C1 S1 Ti2 (P6_3/mmc) | vdW-DF-cx | longitudinal wave velocity vl 8.98 km s⁻¹ | shear sound velocity 5.48 km s⁻¹ | ΘD 781 K [experiment: longitudinal speed of sound = 8180 m/s (polycrystal), transverse speed of sound = 5200 m/s (polycrystal), Debye temperature = 611 K (211 MAX phase, calorimetric)]
B20 CoSi (P2_13) | HSE06 | magnetic moment 0.50 μ_B/atom
B3 Cd4 Lu1 O10 (Cm) | LAK | lattice parameter a 7.996 Å | unit-cell edge length b 15.897 Å | cell length c 3.485 Å | β 100.08 deg
B1 Fe1 O4 Pb1 (Pnma) | revPBE+D3 (remark: D3 may have made this false) | lattice parameter a 6.627 Å | unit-cell edge length b 5.956 Å | cell length c 8.802 Å [experiment: a = 6.984, b = 5.974, c = 8.345 Å (diffraction, on the paper's own axes)]